Mg2ZnHgSSe3 [Pm, No. 6] (external pressure of 1 GPa) was studied in HSEsol, where its calculated band gap equals 1.8 eV. NaCu2VS4 [P-42m, No. 111] was studied in PBEsol+DMFT, where its calculated band gap equals 1.2 eV. Within DFT-r2SCAN, CsInS2 [R-3m, No. 166] is found to have a calculated band gap of 2.4 eV. AgIn2F7 [R-3m] (-2.25% uniaxial strain along [0001]) was studied in DFT-HSE06 (remark: doubtful: two programs disagree under PBEsol), where its calculated band gap equals 2.7 eV. Within r2SCAN+D3(BJ), C6H6N2O2Te [P-1, No. 2] (external pressure of 1 GPa) is found to have a calculated band gap of 2.2 eV. RbLiAgF6 [P-31c, No. 163] was studied in DFT-r2SCAN, where its calculated band gap equals 0.0 eV. Measurements on MoSe2 (P-6m2) find an optical gap of 1.56 eV (film, 1 layer, micro-photoluminescence peak). Within rev-vdW-DF2, MoSe2 [P-6m2, No. 187] (external pressure of 0.5 GPa) is found to have a calculated band gap of 1.1 eV. Within DFT-PBEsol, Cu2IrAl3 [P4/mmm] is found to have a calculated band gap of 0.0 eV.